First-principles data

[PBEsol] Sr2Zn2GeSn (P-6m2, No. 187), using the Ba2Zn2GeSn cell parameters: theoretical band gap = 0.00 eV
[r2SCAN] AgGaTe2 (C2): volume = 30.7 Å³/atom; vs experimental value: AgGaTe2 (I-42d): volume = 29.51 Å³/atom (diffraction)